- quartz (SiO2) in P3_221, uniaxial [0001] strain of +2%: AM05 theoretical energy band gap 5.76 eV [lab value: unstrained SiO2 (P3221): optical gap = 9.65 eV (low-loss EELS onset)]
- orthorhombic HfGeO4 in Pmmn: GW (G₀W₀@PBE) theoretical energy band gap 2.48 eV
- monoclinic WSnS2Se2 in Cm: PBE+D3(BJ) theoretical energy band gap 0.00 eV
- SnO, 2D sheet, biaxially strained in plane by -0.5%: DFT (LDA) theoretical energy band gap 2.36 eV
- As2SeS2, sheet, +1% biaxial strain in its plane: hybrid DFT (HSE06) theoretical energy band gap 2.96 eV
- MgSnSb2 in Ima2: HSEsol theoretical energy band gap 0.00 eV
- hcp Rh, under an applied pressure of 1.5 GPa: DFT (r2SCAN) theoretical energy band gap 0.00 eV [lab value: Rh (Fm-3m) at ambient pressure: band gap = 0 eV (a metal, no gap)]
- LaZnNO in P4/nmm: r2SCAN0 theoretical energy band gap 3.52 eV
- cubic AuGa3 in Pm-3n, under an applied pressure of 2.5 GPa: DFT (r2SCAN) theoretical energy band gap 0.00 eV
- TaMoS2Te2 in P3m1, +2.4% biaxial strain in the (0001) plane, other dimensions held: optB86b-vdW theoretical energy band gap 0.00 eV
- CdZnTe2 in I-42d: HSE06@PBE theoretical energy band gap 1.80 eV
- tetragonal KAg2PS4 in I-42m, +2% biaxial strain parallel to (100): B3LYP theoretical energy band gap 2.67 eV [lab value: unstrained KAg2PS4 (I-42m): band gap = 2.92 eV (powder, optical absorption edge)]
- rhombohedral ScInGa2O6 in R3: DFT (PBEsol) theoretical energy band gap 2.77 eV
- monoclinic Cs2CdZnO3 in Pc, +3% biaxial strain parallel to (100): HSE06@PBE theoretical energy band gap 2.37 eV
- monoclinic HfPtS2Se2 in Pm: HSE06@PBE theoretical energy band gap 0.86 eV
- trigonal MgZn5O6 in P31m: GW (G₀W₀@PBE) theoretical energy band gap 2.26 eV